DFT results

According to DFT-PBEsol, ordered Hf0.5Ti0.5GeO4 (C2/m) has a volume of 10 Å^3/atom.
According to PET-MAD-S 1.6 (machine-learned potential), alpha-GeTe (R3m) (-1.2% uniaxial strain along [0001]) has a volume of 28 Å^3/atom. Measurements on unstrained GeTe (Fm-3m) find a volume of 26.81 Å³/atom (diffraction).
At the SevenNet-0 (machine-learned potential) level, Ba3Al2HfO8 (Cm) shows a lowest Γ-point phonon frequency excluding acoustic modes (imaginary reported as negative) of -61.80 1/cm.
According to DFT-r2SCAN, TiPtCuAl3 (Amm2) has a lattice constant a of 3.905 angstrom, a lattice parameter b of 3.708 angstrom, a c-axis length of 11.99 angstrom, a theoretical density of 7.410 g/cc, an average distance from each atom to its closest neighbor of 2.680 angstrom and a minimum first-shell distance around Al of 2.653 angstrom.
At the rev-vdW-DF2 level, WC (R3m) shows a volume of 10 Å^3/atom. Measurements on WC (P-6m2) find a volume of 10.38 Å³/atom (300 K, diffraction).
According to MACE-MPA-0 (machine-learned potential), LaBiScAlO6 (P4_2/m) has a maximum zone-centre vibrational frequency of the computational cell of 678.9 1/cm and an energy difference ΔE with respect to the I-4 ordered configuration of 4.727 meV/atom.
According to DFT-PBEsol, HfPtSe2Te2 (P2/m) (at 6 GPa) has a volume of 22 Å^3/atom.
According to DFT-r2SCAN, Bi2O3 (R-3c) has a reciprocal of the direction-averaged inverse hole effective mass of 1.205 m₀.
According to DFT-PBE, Ti2NbVO8 (Pmmm) has a ΔH_f of -2.7 eV atom⁻¹.
At the PET-MAD-S 1.6 (machine-learned potential) level, ordered HgS0.25Se0.5Te0.25 (Pm) (remark: without LO-TO splitting) shows a highest optical phonon frequency at Γ of 239 1/cm.
At the MACE-MPA-0 (machine-learned potential) level, SrHfBi2Sb4 (P4/mmm) shows a volume of 28 Å^3/atom.
At the DFT (LDA) level, ordered Ge0.5Si0.5O2 (Cmmm) (+3% biaxial strain in the (001) plane) shows a calculated band-gap energy of 3.0 eV.